formula; symmetry; functional; E_f [eV per atom]; experiment
NbPdSi; Pnma, orthorhombic; r2SCAN; -0.71; -
LaCuAs2; C2/m, monoclinic; r2SCAN; -1.00; -
BiZnO2Cl; P21/m; r2SCAN+rVV10; -1.49; -
Zr9Pb2C8; R-3m; r2SCAN; -0.88; -
BiBr2Cl; C2/m, monoclinic; HSE06+D3; -0.86; -
SrCu2GeS4; I222, orthorhombic; r2SCAN; -0.89; -
Ba2V2O7; P-1, triclinic; r2SCAN; -3.05; -
MgAs4; P41212; r2SCAN; -0.30; formation enthalpy -126 kJ/mol (298 K)
TbNi4In; F-43m; r2SCAN; -0.38; -
RhPdSi2; P21/m; r2SCAN; -0.70; -
TlAs4O6Br; P6/mmm; optB86b-vdW; -1.21; -
CsCl-type IrGa; Pm-3m, cubic; PBE; -0.36; formation enthalpy -86.6 kJ/mol (298 K, direct synthesis calorimetry)
LuRh2Sb; Fm-3m; r2SCAN; -0.78; -
ZnAl2Rh2O7; R3m, rhombohedral; r2SCAN; -2.03; -
Hf6SiBr12; R-3, rhombohedral; r2SCAN+rVV10; -1.29; -
GdCuOSe; P4/nmm, tetragonal; r2SCAN; -2.15; -
ThTeF2; P4/nmm, tetragonal; r2SCAN+D4; -3.34; -
C15 LaRu2; -; r2SCAN; -0.10; -
FeAlB; Cmcm; r2SCAN; -0.18; -
Pa3Al; I4/mmm, tetragonal; r2SCAN+rVV10; -0.12; -
TaS2Br2; P-1; HSE06+D3; -0.92; -
rock-salt LaS; Fm-3m; r2SCAN+rVV10; -2.47; formation enthalpy -472 kJ/mol (298 K, solution calorimetry)
YRu2Si2; I4/mmm; r2SCAN; -0.97; -
tetragonal zircon BiVO4; I41/amd, tetragonal; r2SCAN; -2.12; -
RbGeBr3; Pna21, orthorhombic; r2SCAN+rVV10; -1.19; -
Rb2Ti2O5; C2/m, monoclinic; r2SCAN; -2.92; -
BaScF5; C2/m, monoclinic; r2SCAN; -4.21; -
WRh2; Cmcm, orthorhombic; r2SCAN; -0.21; -
L10 AgSbTe2; -; r2SCAN+rVV10; -0.04; AgSbTe2 (Fm-3m): formation enthalpy -44.5 kJ/mol (298 K, EMF)
AcOBr; P4/nmm; r2SCAN; -3.31; -
wurtzite AlAs; P63mc, hexagonal; r2SCAN+rVV10; -0.60; AlAs (F-43m): formation enthalpy -27.8 kcal/mol (298 K)
CrGa4; Im-3m; r2SCAN+rVV10; -0.10; -